{"formula": "BaGa₂B₂O₇", "sg": "R32", "lab value": "BaGa2B2O7 (Cmcm): volume = 12.36 Å³/atom (diffraction)", "xc": "HSE06", "atomic volume [Å³ per atom]": 15.7}